Calculated properties

## CdCaBr4 (space group C2/m)
HSEsol results
theoretical direct band gap: 4.145 eV

## GeSc2Te4 (space group R-3m)
rVV10 results
C33: 51.53 GPa
C44: 14.88 GPa

## tungsten digermanide (space group P6222)
PBEsol results
theoretical Eg: 0.00 eV

## CoFeS2 (space group Imm2)
PBEsol results
formation enthalpy: -0.43 eV/atom

## Zn3MgO4 (space group Amm2), [001] axis strained by +2.25%, remaining dimensions unchanged
LDA results
ΔE vs. the undeformed cell: 3.331 meV per atom
uniaxial stress (tension positive): 3.879 GPa

## orthorhombic silver aluminium oxide
MACE-MPA-0 (machine-learned potential) results
mean atomic volume: 13.3 Å³/atom
experiment: volume 12.73 Å³/atom (diffraction)

## indium trifluoride (space group Pm-3m)
MACE-MPA-0 (machine-learned potential) results
mean atomic volume: 18.6 Å³/atom
experiment: InF3 (R-3c): volume 15.19 Å³/atom (diffraction)

## Cr4AlLiS8 (space group F-43m)
MACE-MPA-0 (machine-learned potential) results
Voigt–Reuss–Hill shear modulus: 33.27 GPa
Hill-averaged Young's modulus: 88.01 GPa
C11: 113.6 GPa
C12: 67.14 GPa
C44: 42.31 GPa
polycrystalline Poisson's ratio ν (Hill average): 0.323

## Mo2NbSe4 (space group C2/m)
PBEsol results
shortest Se nearest-neighbour distance: 2.493 angstrom
distance from Se to its farthest first-shell neighbor: 2.696 angstrom

## ZrHfSrBaO6 (space group P42/mmc)
HSE06 results
remark: doubtful: it includes the strain energy of another functional's geometry
ΔE relative to the F-43m configuration: 0.109 meV per atom

## Sn2NiCu5 (space group Pmm2), +2.4% uniaxial deformation along [001]
r²SCAN results
theoretical Eg: 0.00 eV

## Bi4S3Te3, free-standing 2D crystal, +0.8% in-plane biaxial strain
PBE+D3(BJ) results
average electron effective mass: 0.14 m₀

## ZnCdS2 (space group P3m1), (11-20) plane strained biaxially by -1%
Stillinger-Weber (force field) results
remark: without LO-TO splitting
ω_max(Γ): 458 cm⁻¹

## Al3B5As8 (space group Pmm2)
HSE06 results
theoretical Eg: 1.09 eV

## V2CuLi3O6 (space group C2/m)
r²SCAN results
maximum local spin moment: 1.180 μ_B

## GeTi2O4 (space group Fd-3m)
SevenNet-l3i5 (machine-learned potential) results
mean atomic volume: 12.3 Å³/atom

## Mo3WS4Te4 (space group P3m1), [11-20] axis strained by -2.25%, remaining dimensions unchanged
rev-vdW-DF2 results
mean nearest-neighbor separation: 2.546 angstrom
shortest S nearest-neighbour distance: 2.419 angstrom
distance from S to its farthest first-shell neighbor: 2.457 angstrom

## Ba3LaPb2 (space group Immm)
PBE results
mean atomic volume: 43.7 Å³/atom

## MoMn2 (space group P63/mmc)
LAK results
average DOS within approximately ±0.4 eV of the Fermi level: 1.167 states/eV per atom

## BaSeS (space group Cc)
r²SCAN results
formation enthalpy: -1.65 eV/atom

## zinc tin nitride (space group P-6m2)
PET-OMat-S (machine-learned potential) results
remark: doubtful: it includes the strain energy of another functional's geometry
formation enthalpy: 0.73 eV/atom

## CuCo2O4 (space group Fd-3m), +1.6% biaxial strain in the (001) plane, other dimensions held
PBE results
remark: doubtful
average DOS within approximately ±0.4 eV of the Fermi level: 0.629 states/eV per atom
spin polarization around the Fermi energy: -45.50 %

## Al2SeS (space group R3m)
PBE+D3(BJ) results
mean atomic volume: 23.0 Å³/atom

## ZnCdV2O7 (space group C2/m), C2 order with 67% unlike pairs
PBE results
mean atomic volume: 13.7 Å³/atom

## SiTi (space group I-4m2)
optB86b-vdW results
remark: doubtful: it includes the strain energy of another functional's geometry
formation enthalpy: -0.31 eV/atom
experiment: SiTi (Pnma): formation enthalpy -164.6 kJ/mol, or -0.853 eV/atom (298 K)

## rock-salt lead monotelluride, -1% uniaxial deformation along [001]
PBE results
remark: without LO-TO splitting
ω_max(Γ): 41 cm⁻¹
experiment: unstrained PbTe (rocksalt, Fm-3m): highest zone-centre phonon 25.81 cm⁻¹ (single crystal, 100 K, inelastic neutron scattering)

## PbAl2SnO6 (space group I-42m)
SevenNet-l3i5 (machine-learned potential) results
remark: without LO-TO splitting
ω_max(Γ): 707 cm⁻¹

## B3PAsSb (space group P3m1)
PET-MAD-S 1.6 (machine-learned potential) results
mean atomic volume: 14.4 Å³/atom

## L21 SnCo2Zr
LDA (VWN) results
remark: doubtful: the smearing may have much effect on the result
magnetic moment per atom: 0.42 μB/atom
experiment: saturation moment per atom 0.378 μB (L2_1)

## rock-salt carborundum (space group Fm-3m)
vdW-DF-cx results
theoretical Eg: 0.00 eV
experiment: SiC (2H, P63mc): band gap 3.3 eV

## Sn3PO4F3 (space group R3), +1% biaxial strain in the (0001) plane
PBE results
theoretical direct band gap: 4.000 eV
experiment: Sn3PO4F3 (R3): optical gap 4.31 eV (at room temperature, by diffuse reflectance, on a powder)

## MnCaSi (space group P4/nmm)
PBEsol results
magnetic moment per atom: 0.59 μB/atom